Simulation summary

nickel molybdenum oxide Ni₂Mo₃O₈ [#186] by r2SCAN+rVV10 -> calculated band gap 1.32 eV [measured: band gap = 1.7 eV (polar hexagonal A2Mo3O8 (kamiokite type), single crystal, optical transmittance)]